cubic perovskite strontium hafnium oxide, P = 10 GPa; r2SCAN; static k value 177 [measured: SrHfO3 (orthorhombic perovskite, Pnma) at ambient pressure: static permittivity 26.2 (300 K, parallel-plate capacitance)]
trigonal MgZn2Se3 (P31m); PBEsol; compression modulus 58 GPa
orthorhombic InSnF5 (Immm), +1.5% (001) biaxial strain; BEEF-vdW; strain energy Es 1.623 meV/atom; average in-plane stress (tensile positive) 1.074 GPa
Rb2CuAuC4 (Pmmm), at 1 GPa; LDA (remark: doubtful: it relaxed to a cell whose proportions differ from the given one's by over 8%); calculated energy band gap 1.4 eV
orthorhombic ordered Mg0.6Hg0.4O (Immm); HSE06; calculated energy band gap 0.8 eV
Cd5S3Se2 (R3m); GW (G0W0@PBEsol); calculated smallest valence-to-conduction band gap at the same k-point 1.337 eV
trigonal barium silicide; LDA; bulk resistivity × MFP, basal plane 22.64 10⁻¹⁶ Ω m²; ρ0 × λ (∥ c) 28.54 10⁻¹⁶ Ω m²
VTa2NbC4 (Cmmm); PBEsol; atomic volume 10 Å^3/atom
cubic SnY3C (Pm-3m); HSE06; calculated energy band gap 0.0 eV
MgHg3Se2Te2 (P3m1), at 8 GPa; r2SCAN (remark: without LO-TO splitting); highest Γ-point phonon frequency 320 cm⁻¹
rhombohedral KTlI2 (R3m); AM05; hole eff. mass (directional harmonic avg.) 1.284 m₀
trigonal Al6NP4As (P3m1); PET-OMAD-S (machine-learned potential); lowest zone-centre optic mode frequency (negative when imaginary) 52.90 cm⁻¹
CsNaGe2F6 (Pm); PET-MAD-S 1.6 (machine-learned potential); atomic volume 24 Å^3/atom
Nb5W3 (R32); HSE06; atomic volume 17 Å^3/atom
orthorhombic MgGaPO (Pca2_1); r2SCAN; static k value 11
Ti2TaNbN4 (I4/mmm); PBEsol; atomic volume 10 Å^3/atom
tetragonal MgCdGe2As4 (I-4), +2% uniaxial deformation along [100]; PET-OMat-S (machine-learned potential); atomic volume 26 Å^3/atom
monoclinic Cd4SnGeO8 (C2/m), +0.5% (010) biaxial strain; PBEsol; atomic volume 13 Å^3/atom
tetragonal Zr3V3C5N (P4/mmm), at the lattice parameters of Ti3V3C5N; HSE12; electronic density of states near the Fermi level (within about 0.4 eV) 0.285 states/eV per atom
monoclinic Li2SiSe3 (Cc); HSE06; formation enthalpy -1.0 eV/atom
YO2 (C2/m), on the lattice of LaO2; HSE06; calculated energy band gap 5.1 eV
trigonal ZrPtS3Te (P3m1); r2SCAN+rVV10; mass density 6.225 g/cm^3; mean NN distance 2.531 Å; a-axis lattice constant 3.653 Å; c-axis lattice parameter 11.78 Å; mean distance d_avg of the 3 nearest atoms from the Zr site 2.524 Å
Hf3S3Se2Te (P3m1); rVV10; compression modulus 36 GPa
triclinic In4AlGaP4Sb2 (P1); PBEsol; atomic volume 26 Å^3/atom
orthorhombic PtBiTe (Pmn2_1), +2.4% strain along [001], no Poisson relaxation; PBEsol; lowest zone-centre optic mode frequency (negative when imaginary) 51.43 cm⁻¹
trigonal Ti3TaAl2N2 (P3m1); PBEsol; elastic stiffness constant C33 322.4 GPa; elastic stiffness constant C44 141.2 GPa; Poisson's ratio (Hill) 0.220; vL (polycrystal) 7.287 km/s; transverse sound velocity vt of the polycrystalline aggregate 4.364 km/s; θD from elastic constants 610.2 K
B-V2O5 (C2/c), +4.5% biaxial strain in the (010) plane; PBEsol; lowest zone-centre optic mode frequency (negative when imaginary) 67.43 cm⁻¹; ⟨ε∞⟩ 8.583; isotropically averaged refractive index n(λ → ∞) 2.930 [measured: unstrained V2O5 (Pmmn): electronic permittivity 4, refractive index 2.42]
trigonal CaBiAsO6 (P312); HSE06; average electron effective mass 0.46 m₀
tetragonal germanium(IV) selenide (GeSe2) (I-42d), +3% (110) biaxial strain; HSE06; calculated smallest valence-to-conduction band gap at the same k-point 2.751 eV [measured: unstrained GeSe2 (P21/c): band gap 2.5 eV (crystalline)]
monoclinic Fr2K4I4BrCl (Cm); PBEsol; VRH shear modulus G 5.78 GPa; aggregate Young's modulus Y (VRH) 14.88 GPa; Γ-point frequency of the computational cell's topmost phonon branch 136.4 cm⁻¹; enthalpy of mixing ΔH_mix from the Cm end members FrK2I2Br and FrK2I2Cl 0.730 meV/atom; Poisson's ratio (Hill) 0.286; vL (polycrystal) 2.239 km/s
Zr3CuAu2Ga3Sn3 (P-1), -3% biaxial strain in the (010) plane; r2SCAN; atomic volume 18 Å^3/atom
A15 Nb3Rh; PET-OMAD-S (machine-learned potential) (remark: without LO-TO splitting); highest Γ-point phonon frequency 260 cm⁻¹